hybrid DFT (HSE06) gives a random solid solution of SrxBa1−xBi2Ta2O9 (x = 0.75) (I4/mmm) (remark: The cell didn't keep the structure that is given, since the atoms of one kind of site moved 0.44 Å together, so its values are those of a distorted form) a computed Eg of 3.72 eV.

hybrid DFT (HSE06) gives a random solid solution of CdGexSi1−xAs2 (x = 0.5) (I-42d) a computed Eg of 0.98 eV.

DFT (r2SCAN) predicts that ZnMg2N2 (I4/mmm) has a computed Eg of 0.74 eV.

hybrid DFT (HSE06) gives a random solid solution of Mg2Si0.743Sn0.257 (Fm-3m) a computed Eg of 0.51 eV.

hybrid DFT (HSE06) predicts that a random solid solution of CaxSr1−xMoO4 (x = 0.35) (I4_1/a) has a computed Eg of 5.10 eV.

hybrid DFT (HSE06) predicts that a random solid solution of CuAlxB1−xSe2 (x = 0.357) (I-42d) has a computed Eg of 2.56 eV.

hybrid DFT (HSE06) gives a random solid solution of Sr0.762Ca2.238SnO (Pm-3m) a computed Eg of 0.30 eV.

hybrid DFT (HSE06) predicts that a random solid solution of BAs1−xNx (x = 0.077) (F-43m) has a computed Eg of 1.46 eV.

hybrid DFT (HSE06) gives a random solid solution of LuxBi1−xVO4 (x = 0.75) (I4_1/a) a computed Eg of 3.68 eV.

hybrid DFT (HSE06) gives a random solid solution of ZnxPb1−xS (x = 0.622) (F-43m) (remark: The cell didn't keep the structure that is given, since its atoms moved up to 1.4 Å from their sites and it was strained by 6%, so its values are those of a distorted form) a computed Eg of 1.66 eV.

hybrid DFT (HSE06) predicts that a random alloy of NiTaSbO6 (P42/mnm) has a computed Eg of 4.17 eV.

hybrid DFT (HSE06) predicts that a random solid solution of Al3BC3 (R-3m) (remark: The cell didn't keep the structure that is given, since its atoms lie 0.30 Å (rms) from their sites, so its values are those of a distorted form) has a computed Eg of 1.99 eV.

hybrid DFT (HSE06) gives a random solid solution of W(S1−xSex)2 (x = 0.889) (P6_3/mmc) a computed Eg of 1.51 eV.

hybrid DFT (HSE06) predicts that a random alloy of SrMo0.5Cr0.5O4 (I41/a) has a computed Eg of 4.09 eV.

hybrid DFT (HSE06) gives a random solid solution of As2Te0.333Se2.667 (C2/m) a computed Eg of 1.00 eV.

hybrid DFT (HSE06) predicts that a random solid solution of GdAlxSc1−xO3 (x = 0.375) (Pnma) has a computed Eg of 6.31 eV.

r²SCAN+U gives BaMo2O14P3 (Cc) a computed Eg of 1.58 eV.

hybrid DFT (HSE06) predicts that a random solid solution of SnxZr1−xO2 (x = 0.738) (P4_2/mnm) has a computed Eg of 3.64 eV.

hybrid DFT (HSE06) predicts that a random alloy of SrMo0.75Co0.25O3 (P4/mmm) (remark: The cell didn't keep the structure that is given, since the atoms of one kind of site moved 0.19 Å together, so its values are those of a distorted form; One of its two starts of the spins gave no result, and may have been far lower, so its energies are only upper limits) has a computed Eg of 1.14 eV.

hybrid DFT (HSE06) gives a random solid solution of CaxMg1−xO (x = 0.108) (Fm-3m) a computed Eg of 6.26 eV.

hybrid DFT (HSE06) predicts that a random solid solution of CuxAg1−xGaSe2 (x = 0.875) (I-42d) has a computed Eg of 1.33 eV.

DFT (r2SCAN) predicts that WYN2 (Pnma) has a computed Eg of 0.00 eV.

hybrid DFT (HSE06) predicts that a random solid solution of Y0.667Sc5.333WO12 (R-3) has a computed Eg of 4.68 eV.

hybrid DFT (HSE06) predicts that a random solid solution of SnS1−xSex (x = 0.9) (Pnma) has a computed Eg of 1.07 eV. In the lab, undoped SnS0.1Se0.9 (alloy, orthorhombic layered, Pnma) shows a band gap of 0.86 eV (diffuse reflectance UV-Vis spectroscopy).

hybrid DFT (HSE06) predicts that a random alloy of Ba0.5Ca0.5MoO4 (I41/a) has a computed Eg of 5.21 eV.

hybrid DFT (HSE06) predicts that a random solid solution of Gd2Si0.75Ge0.25O5 (P2_1/c) has a computed Eg of 6.21 eV.

hybrid DFT (HSE06) predicts that a random solid solution of Sn(S1−xTex)2 (x = 0.2595) (P-3m1) has a computed Eg of 0.96 eV.

DFT (r2SCAN) predicts that TiAs (titanium monoarsenide) (P6_3/mmc) has a computed Eg of 0.00 eV.

hybrid DFT (HSE06) predicts that a random solid solution of W(Te1−xSex)2 (x = 0.25) (P6_3/mmc) has a computed Eg of 1.32 eV.

hybrid DFT (HSE06) predicts that a random solid solution of PbTe1−xSx (x = 0.371) (Fm-3m) has a computed Eg of 1.05 eV.

DFT (r2SCAN) predicts that Zr2NiP2 (P63/mmc) has a computed Eg of 0.00 eV.

DFT (r2SCAN) predicts that Mo3V3Sb2 (R32) has a computed Eg of 0.00 eV.